Calculated properties

Crystal  Symmetry  Case  Theory  Result  experimental value
Zn4CuO5  R3m  -  DFT (PBE)  net magnetic moment μ 0.05 μB/atom  -
Co5PtFeMn  Pmmm  -  DFT-LDA  DOS within ~0.2 eV of EF 1.779 states/eV per atom; spin polarization around the Fermi energy 18.14 %; maximum site-projected spin moment 2.373 μB  -
TlAl2P3  I-4m2  -  PET-OMat-S (machine-learned potential)  elastic constant C44 49.97 GPa; νH 0.270; polycrystalline longitudinal sound velocity 5.298 km/s; polycrystalline transverse sound velocity 2.972 km/s; Debye characteristic temperature from elastic data 346.2 K  -
Gd3WO6Cl3  P63/m  -  PBE+U  cell volume per atom 15.2 Å³/atom  -
fluorite-type CoSi2  Fm-3m  (001)-plane biaxial strain: -4.5%  WC  DOS within ~0.2 eV of EF 0.348 states/eV per atom; Fermi-surface average of vF 6.975 10⁵ m/s  -
SbB2N3  P-3m1  -  DFT-LDA  direction-averaged hole mass mh (harmonic mean) 0.581 m0  -
Sn2ZnNa6  C2/m  -  DFT (PBEsol)  shortest Zn nearest-neighbour distance 2.559 Å; first-shell Zn bond distance (max.) 2.559 Å  -
ZnCd3Se4  Cm  -  PET-MAD-S 1.6 (machine-learned potential)  cell volume per atom 27.2 Å³/atom  -
Ni4Mn3LuO12  Im-3  -  PBE+U  maximum site-projected spin moment 3.940 μB  -
alpha-cristobalite GeO2  P41212  -  MACE-MPA-0 (machine-learned potential)  cell volume per atom 16.1 Å³/atom  GeO2 (P42/mnm): volume 9.22 Å³/atom (diffraction)
TiCo3Al2  P-3m1  -  PET-OMat-S (machine-learned potential)  B0 175 GPa  -
Al3ScO6  Cm  -  DFT (PBEsol)  direction-averaged hole mass mh (harmonic mean) 3.692 m0  -